Calculated properties

Y2Re4GaGeC2 (space group Amm2)
functional: PET-OMat-S (machine-learned potential)
volume: 16 Å3/atom

Ga3AlN4 (space group P3m1)
functional: GFN1-xTB (tight binding)
volume: 13 Å3/atom

SiGe (space group R-3m), biaxially strained by -1% in the (0001) plane
functional: GFN1-xTB (tight binding)
volume: 23 Å3/atom

HfSSe (space group P3m1), under uniaxial strain of +0.75% in the [1-100] direction
functional: LDA
volume: 22 Å3/atom

In5GaBi6 (space group P-4m2)
functional: LDA
volume: 28 Å3/atom

KI (space group Fm-3m), at 4 GPa
functional: SCAN
volume: 36 Å3/atom
observed: KI (Fm-3m) at ambient pressure: volume = 44.09 Å³/atom (diffraction)

Pt3NiGeSi3 (space group Pm), pressure: 4 GPa
functional: PBEsol
volume: 14 Å3/atom

CoP4 (cobalt tetraphosphide) (space group Immm), pressure: 3 GPa
functional: PBE
volume: 14 Å3/atom

NbS2 (niobium disulfide) (space group P-3m1)
functional: GFN1-xTB (tight binding)
volume: 15 Å3/atom

SrCaO2 (space group R-3m), under uniaxial strain of -2.4% in the [0001] direction
functional: rigid-ion Morse (force field)
volume: 15 Å3/atom

YTaO4 (space group P-4m2), at 12 GPa
functional: PW91
volume: 11 Å3/atom
observed: YTaO4 (P2/c) at ambient pressure: volume = 12.22 Å³/atom (diffraction)

Nb2CN (space group P4/mmm), under uniaxial strain of +4.5% in the [100] direction
functional: PBE
volume: 11 Å3/atom

MoSSe (space group P6_3mc)
functional: optB88-vdW
volume: 20 Å3/atom

Pb3S2Se (space group I4/mmm), biaxially strained by -0.5% in the (001) plane
functional: PBEsol
volume: 26 Å3/atom

FeCoNi2B4 (space group Pm), under uniaxial strain of -1.2% in the [100] direction
functional: SevenNet-l3i5 (machine-learned potential)
volume: 8 Å3/atom

NiCr2O4 (nickel chromite) (space group Fd-3m)
functional: rigid-ion Morse (force field)
volume: 10 Å3/atom
observed: volume = 10.24 Å³/atom (302 K, diffraction)

Sr2TiSnO6 (space group I4/m), -1.6% uniaxial strain along [001]
functional: CHGNet 0.3.0+D3(BJ) (machine-learned potential)
volume: 13 Å3/atom

spinel Y2CdS4 (space group Fd-3m), biaxially strained by +0.5% in the (001) plane
functional: PET-OMAD-S (machine-learned potential)
volume: 25 Å3/atom

TaTiSi2 (space group Pmmm)
functional: PBE
volume: 15 Å3/atom

InAlSb2 (space group R3m)
functional: PBE
volume: 33 Å3/atom

YSc2In2N5 (space group I4mm)
functional: r2SCAN
volume: 13 Å3/atom

Cu4TiS4 (space group I-42m), biaxially strained by -3% in the (001) plane
functional: LDA
volume: 16 Å3/atom

rock-salt cesium fluoride (space group Fm-3m), biaxially strained by +3% in the (001) plane
functional: PBEsol
volume: 27 Å3/atom
observed: unstrained CsF (Fm-3m): volume = 27.11 Å³/atom (diffraction)

GeSiO4 (space group C2), -1% biaxial strain in the (001) plane
functional: rigid-ion Morse (force field)
volume: 17 Å3/atom